DFT results

Task: estimate the rVV10 result for PdSe2 (space group P21/c) (-2% biaxial strain in the (010) plane).
Answer: cell volume per atom 22.1 A^3/atom
Measurements on unstrained PdSe2 (Pbca) find a volume of 21.20 Å³/atom (diffraction).

Task: estimate the PET-OMat-S (machine-learned potential) result for Ta2Zr2C3 (space group C2/m).
Answer: cell volume per atom 13.7 A^3/atom

Task: estimate the r²SCAN result for Sc5Sb4Te (space group I4/m).
Answer: computed VBM–CBM gap 0.00 eV

Q: What does HSE give for K2TeF2Cl4 (space group I4/mmm) (remark: doubtful: two programs disagree under PBEsol)?
A: The unit-cell parameter c is 9.187 Å and the Te-site bond length averaged over the 2 nearest neighbours is 2.024 Å.